DFT results

zinc selenide (ZnSe6) (space group C2) / DFT (r2SCAN) / D_calc 5.02 g/cm^3 / ΔE vs. competing phases 93 meV per atom / atomisation energy per atom 2.53 eV atom⁻¹
HgTl2GeSe4 (space group I-42m) / hybrid DFT (HSE06) / calculated Eg 1.17 eV; vs measured: band gap 1.28 eV (tetragonal I-42m, 300 K, optical absorption)
La2Ge2Br (space group I41/amd) / r2SCAN+rVV10 / volume per atom 28.6 Å^3/atom
antimony phosphate (space group P21/m) / hybrid DFT (HSE06) / calculated direct gap Eg^dir 5.62 eV